Calculated properties

[GW (G₀W₀@PBE)] Ba2TiSnO6 (space group Fm-3m): calculated E_g = 4.67 eV
[DFT-LDA] In2AsSb (space group P-4m2): lowest optical-branch frequency at the BZ center (negative for an imaginary mode) = 44.55 1/cm
[GGA-PBE] ZnAl (space group R-3m), +2% biaxial strain in the (0001) plane (remark: without LO-TO splitting): highest-frequency Γ mode without LO–TO splitting = 272 1/cm
[GGA-PBE] FeTaO4 (space group P21/c) (remark: doubtful): CBM effective mass = 2.52 m_0
[GGA-PBE] GeSiO4 (space group C2), +0.75% biaxial strain in the (001) plane: calculated minimum direct energy gap = 4.006 eV
[GGA-PBE] CuPt-ordered InGaSb2, (0001) in-plane biaxial strain of -1.6% (remark: without LO-TO splitting): highest-frequency Γ mode without LO–TO splitting = 203 1/cm
[PET-MAD-S 1.6+D3(BJ) (machine-learned potential)] HfPtSi (space group F-43m): bulk modulus B = 178 GPa
[DFT-LDA] TaP (space group P-6m2), (0001) in-plane biaxial strain of +2.4%: electronic DOS in a window of about ±0.2 eV centered on the Fermi energy = 0.184 states/eV per atom, average electron speed at the Fermi level = 3.927 10⁵ m/s, E_strain = 17.29 meV atom⁻¹, average in-plane stress (tensile positive) = 7.377 GPa
[GGA-PBE] cubic ScPb2TaO6: calculated E_g = 2.58 eV
[DFT-LDA] MnFe6Co (space group I4/mmm): net magnetization = 2.04 Bohr magnetons per atom
[GGA-PBEsol] BaSrHfTiO6 (space group F-43m): ε(0) = 98.8
[PBE+D3(BJ)] WMoSSe3 (space group P3m1), +2% uniaxial strain along [11-20], other dimensions held: hole eff. mass (directional harmonic avg.) = 0.795 m_0, E_strain = 4.563 meV atom⁻¹, uniaxial stress σ (positive in tension) = 3.814 GPa
[GGA-PBE] FeCoPtNi (space group Pmmm): lowest optical-branch frequency at the BZ center (negative for an imaginary mode) = 126.4 1/cm
[SevenNet-l3i5 (machine-learned potential)] RuCo7 (space group Amm2) (remark: without LO-TO splitting): highest-frequency Γ mode without LO–TO splitting = 282 1/cm
[rev-vdW-DF2] GeSi5N8 (space group Pm) (remark: doubtful: it includes the strain energy of another functional's geometry): heat of formation = -1.03 eV/atom
[GGA-PBEsol] Pt2CuPb (space group Fm-3m): electronic DOS in a window of about ±0.2 eV centered on the Fermi energy = 0.543 states/eV per atom, average electron speed at the Fermi level = 6.901 10⁵ m/s
[GGA-PBEsol] SrCaHf2O6 (space group Fm-3m): Voigt–Reuss–Hill shear modulus = 99.15 GPa, Young's modulus E in the Hill approximation = 249.6 GPa, single-crystal elastic constant C11 = 371.5 GPa, single-crystal elastic constant C12 = 72.74 GPa, single-crystal elastic constant C44 = 74.93 GPa
[GGA-PBE] CuAl2-type CrSb2 (space group I4/mcm), AFM, alternating (001) planes: net magnetization = 0.00 Bohr magnetons per atom [measured: CrSb2 (I4/mcm): saturation moment per atom = 0.4 μB (saturation moment)]
[mBJ] YBiAl2O6 (space group I-42m): calculated minimum direct energy gap = 3.587 eV
[MACE-MPA-0 (machine-learned potential)] YIn3N4 (space group Cmmm) (remark: without LO-TO splitting): highest-frequency Γ mode without LO–TO splitting = 511 1/cm
[MACE-MPA-0 (machine-learned potential)] GeSi2N4 (space group Cc): heat of formation = -0.69 eV/atom
[r2SCAN+rVV10] Ta2MoS8 (space group Cmmm): electronic DOS in a window of about ±0.4 eV centered on the Fermi energy = 0.502 states/eV per atom
[GGA-PBEsol] Cd2ZnSeTe2 (space group P3m1): bulk modulus B = 47 GPa
[GGA-PBE] Li5SbO5 (space group C2/m), +3% axial strain in the [001] direction: CBM effective mass = 0.52 m_0